Formula & Space group & System & measured & Method & Remark & Result \\
\hline
Cd2Zn4S3Se3 & Pm, #6 & neutral S-site vacancy (site 2 of 3), simulation box of 24 atoms & - & r2SCAN & - & theoretical width of the largest electronic gap close to E_F 1.630 eV; theoretical energy gap between occupied and unoccupied states 1.630 eV \\
Zn4SSe2Te & Amm2 & neutral Zn vacancy (next to 2 Se and 2 Te), 32-atom cell, from the pure elements & - & r²SCAN+D3(BJ)+SOC & - & formation energy 2.40 eV \\
SrWF6 & C2, #5 & - & - & PBEsol & doubtful & k at 193 nm 1.054 \\
Ca4Ag3Ge & R-3m & neutral Ca vacancy (8-fold site), 32-atom cell, from the pure elements & - & MACE-MPA-0 (machine-learned potential) & - & formation energy 1.55 eV \\
Al2SnO5 & Cmcm, #63 & Sb substituting for Sn, substitution level 1/6 & - & LDA & doubtful: the moment doesn't fit the electron count, so bands are partly filled on this k-mesh & total spin moment per cell 0.889 μB; highest spin magnetic moment among all atomic sites 0.433 μB \\
SrAl & - & (11-20) film, about 9 Å thick, with Ga for the outermost Al & - & HSE06 & - & theoretical band gap E_g 0.00 eV \\
TaVMo6 & P4/mmm, #123 & Hf substituting for Ta, substitution level 1/4 & - & r2SCAN & - & unit cell dimension a 4.455 Å; c-axis length 6.307 Å; mean distance between the dopant and its 8 nearest neighbours 2.771 Å; relative change in volume per atom 0.483 % \\
TaFe2Ni9 & P4/mmm, #123 & neutral Fe-site vacancy, simulation box of 48 atoms & - & N12 & - & density of electronic states g(E) within roughly 0.4 eV on either side of the Fermi level 0.846 states/eV per atom; spin polarisation in the vicinity of the Fermi level -40.39 %; total spin moment per cell 32.23 μB; highest spin magnetic moment among all atomic sites 2.864 μB \\
Ba3SnCl2 & - & (010) film, about 10 Å thick (on the ordered crystal's own axes) & - & r2SCAN & - & work function Φ 2.20 eV \\
ScHfSn & P4/nmm & (100) surface, 6.3 Å film & - & HISS & doubtful: it includes the strain energy of another functional's geometry & E_surf 1.74 J/m2 \\
Cu3PSe4 & Pmn21 & Pt substituting for Cu (site 2 of 2), 1 in 12 & - & r2SCAN & - & substitutional energy 1.24 eV \\
Ta4AlC3 & P63/mmc & - & - & rSCAN & - & density of electronic states g(E) within roughly 0.4 eV on either side of the Fermi level 0.304 states/eV per atom \\
Hf4ZrS10 & P-3m1, #164 & - & - & HSE06+D3(BJ) & - & theoretical width of the largest electronic gap close to E_F 1.711 eV; theoretical energy gap between occupied and unoccupied states 1.711 eV \\
MnRhCl6 & C2 & sheet, 2 layers & - & r²SCAN+rVV10 & - & highest spin magnetic moment among all atomic sites 3.849 μB \\
Hf2Si(10-10) surface & P-62m, #189 & d_slab = 12.5 Å & - & HSEsol & - & density of electronic states g(E) within roughly 0.2 eV on either side of the Fermi level 0.480 states/eV per atom \\
Sr2ZnGa2 & C2/m, #12 & - & - & PBEsol & - & shortest interatomic distance d_min 2.535 Å \\
Hf3Zr3CN5 & Pmm2, #25 & neutral N-site vacancy (site 5 of 5), simulation box of 24 atoms & - & r2SCAN & - & mean outward NN displacement Δr around the defect 0.046 Å; largest host-atom relaxation distance 0.095 Å \\
Fe4CoNi3Pt4 & Imm2, #44 & - & - & MACE-MPA-0 (machine-learned potential) & - & speed of sound (shear waves, polycrystal) 2.625 km s⁻¹; elastic Debye temperature θ_D 371.0 K \\
CoMnS3(010) surface & P21/m, #11 & d_slab = 8.2 Å & - & PBEsol & doubtful & density of electronic states g(E) within roughly 0.2 eV on either side of the Fermi level 0.603 states/eV per atom; spin polarisation in the vicinity of the Fermi level -25.07 %; highest spin magnetic moment among all atomic sites 2.115 μB \\
Se & Pm-3m, #221 & substitutional I atom, substitution level 1/32 & - & PET-MAD-S 1.6 (machine-learned potential) & - & substitutional energy 0.56 eV \\
NiAs-type PtSn & - & - & - & r²SCAN-L & - & density of electronic states g(E) within roughly 0.4 eV on either side of the Fermi level 0.361 states/eV per atom \\
Zn2Hg3Se2Te3 & Cm, #8 & - & - & Stillinger-Weber (force field) & - & speed of sound (shear waves, polycrystal) 1.611 km s⁻¹; elastic Debye temperature θ_D 175.1 K \\
Zr2Sn3S5Se5 & Cm, #8 & 2D form, 1L & - & r²SCAN+D3(BJ) & - & cleavage energy E_cl 0.30 J/m2 \\
Rb4BeP2 & R-3m & (11-20) surface, 11.5 Å film & - & HSE06 & - & E_surf 0.28 J/m2 \\
In3Al4P2As5 & Cm, #8 & neutral Al-site vacancy (site 1 of 4), simulation box of 42 atoms & - & r²SCAN+D4 & doubtful: the moment doesn't fit the electron count, so bands are partly filled on this k-mesh & total spin moment per cell 0.778 μB; highest spin magnetic moment among all atomic sites 0.209 μB \\
Co3Ni & R-3m & (11-20) surface, 7.3 Å film & - & HSE03 & - & theoretical band gap E_g 0.00 eV \\
BaSe3 & Cmcm & - & - & HSE06 & - & unit cell dimension a 8.537 Å; cell parameter along the b axis 10.79 Å; c-axis length 5.991 Å \\
LaSc5Al4 & P4/mmm, #123 & - & - & PBEsol & - & bulk modulus 64 GPa \\
Ba3Pb5 & Cmcm, #63 & - & volume 35.91 Å³/atom (diffraction) & PBEsol & - & atomic volume 35.4 Å³/atom \\
Co2Hf3Ge4 & C2/m, #12 & Si substituting for Ge (3-fold site), substitution level 1/16 & - & PBEsol & - & density of electronic states g(E) within roughly 0.4 eV on either side of the Fermi level 0.557 states/eV per atom; spin polarisation in the vicinity of the Fermi level -0.14 %; total spin moment per cell 0.158 μB; highest spin magnetic moment among all atomic sites 0.261 μB \\
BiSb3S3Te3 & - & Mg substituting for Bi in a sheet, substitution level 1/4 & - & HSE06 & doubtful & work function Φ 5.54 eV \\
wurtzite AlN & P63mc, #186 & Ru substituting for Al, substitution level 1/36 & - & r2SCAN & - & unit cell dimension a 3.119 Å; c-axis length 4.972 Å; mean distance between the dopant and its 4 nearest neighbours 2.043 Å; relative change in volume per atom 0.631 % \\